1. orthorhombic AsIrS (Pmn21, orthorhombic): PET-OMat-S (machine-learned potential) volume 17.3 Å³ per atom
2. rhombohedral OPZr3 (R-3, rhombohedral), R-3 site ordering, fraction of unlike pairs = 25%: DFT (PBEsol) volume 16.9 Å³ per atom
3. cubic ordered Ba0.5Ca0.5Ta0.5Nb0.5O3 (F-43m, cubic): HISS+SOC volume 13.1 Å³ per atom
4. orthorhombic Pb3Se3SnTe (Amm2, orthorhombic), biaxially strained by -3% in the (001) plane: PET-MAD-S 1.6 (machine-learned potential) volume 29.5 Å³ per atom
5. rhombohedral ordered HgS0.6Se0.2Te0.2 (R3m, rhombohedral): DFT (PBEsol) volume 22.2 Å³ per atom
6. triclinic C28H18N6 (P-1, triclinic): r2SCAN+D3(BJ) volume 9.6 Å³ per atom [measured: volume = 10.11 Å³/atom (273 K, diffraction)]
7. orthorhombic ordered Sn0.25Ge0.5Si0.25C (Ama2, orthorhombic): HSE06 hybrid DFT volume 12.4 Å³ per atom
8. orthorhombic In2SnSe (indium tin selenide) (Pmn21, orthorhombic): DFT (PBEsol) volume 32.2 Å³ per atom
9. Hf3ZrO2 (C2/m): HSEsol volume 15.0 Å³ per atom
10. monoclinic BCW4 (P2/c, monoclinic): r2SCAN meta-GGA volume 12.8 Å³ per atom
11. cubic intermetallic NbMnIrAl (F-43m, cubic): r2SCAN+rVV10 volume 14.0 Å³ per atom
12. orthorhombic LaLu5IrS2 (lanthanum lutetium iridium sulfide) (Amm2, orthorhombic): r2SCAN meta-GGA volume 23.2 Å³ per atom
13. tetragonal C2SiTa (P-4m2, tetragonal): HSE06 hybrid DFT volume 12.3 Å³ per atom
14. tetragonal intermetallic W8Pt (I4/mmm, tetragonal): EAM (force field) volume 16.0 Å³ per atom
15. La3Si2 (P4/mbm): PET-OMat-S (machine-learned potential) volume 28.0 Å³ per atom
16. orthorhombic intermetallic Pd5AuIn4 (Immm, orthorhombic): MACE-MPA-0 (machine-learned potential) volume 19.7 Å³ per atom
17. tetragonal sodium bismuth sulfide (I41/amd, tetragonal): DFT-LDA volume 22.4 Å³ per atom
18. rhombohedral intermetallic CaSn2Bi2 (R-3m, rhombohedral), biaxially strained by -1% in the (10-10) plane: r2SCAN meta-GGA volume 32.2 Å³ per atom
19. tetragonal intermetallic ScPtCu2 (P4/mmm, tetragonal): SevenNet-0 (machine-learned potential) (remark: doubtful: it relaxed to a cell whose proportions differ from the given one's by over 8%) volume 14.9 Å³ per atom
20. Pt5SnP (P4/mmm): DFT (PBEsol) volume 15.7 Å³ per atom
21. orthorhombic FrTlMnF5 (francium thallium manganese fluoride) (Pmmm, orthorhombic): DFT (PBEsol) volume 20.3 Å³ per atom
22. orthorhombic intermetallic NbPd2 (Immm, orthorhombic), P = 9 GPa: HSE06 hybrid DFT volume 14.9 Å³ per atom
23. rhombohedral MgCd6S7 (magnesium cadmium sulfide) (R3m, rhombohedral), biaxially strained by +1.5% in the (0001) plane: r2SCAN meta-GGA volume 25.4 Å³ per atom
24. ullmannite-type BiIrS, uniaxial strain ε = -3.6% along [001]: HSE06 hybrid DFT volume 18.9 Å³ per atom
25. NbS2 (P42/mnm): r2SCAN meta-GGA volume 20.4 Å³ per atom
26. orthorhombic tantala (Pbam, orthorhombic), uniaxial strain ε = -2% along [100]: PET-OMAD-S+D3(BJ) (machine-learned potential) volume 16.5 Å³ per atom [measured: unstrained Ta2O5 (Pmmm): volume = 12.73 Å³/atom (diffraction)]
27. monoclinic AuBiTe (gold bismuth telluride) (C2/c, monoclinic), biaxially strained by +0.8% in the (001) plane: r2SCAN+D3(BJ)-ATM volume 29.1 Å³ per atom
28. Ga3AlP2SbAs (P1), at 4 GPa: GFN1-xTB (tight binding) volume 22.4 Å³ per atom
29. trigonal Bi4SiTe7 (P-3m1, trigonal): r2SCAN+rVV10 volume 33.2 Å³ per atom
30. Pb2GeMgTe4 (Cmmm), at 2 GPa: r2SCAN meta-GGA volume 30.0 Å³ per atom
31. monoclinic intermetallic CrRu2Ir6 (C2/m, monoclinic), biaxially strained by +0.8% in the (001) plane: MACE-MPA-0 (machine-learned potential) volume 14.2 Å³ per atom
32. Au2CuZrTe4 (I-42m): PET-MAD-S 1.6 (machine-learned potential) volume 30.2 Å³ per atom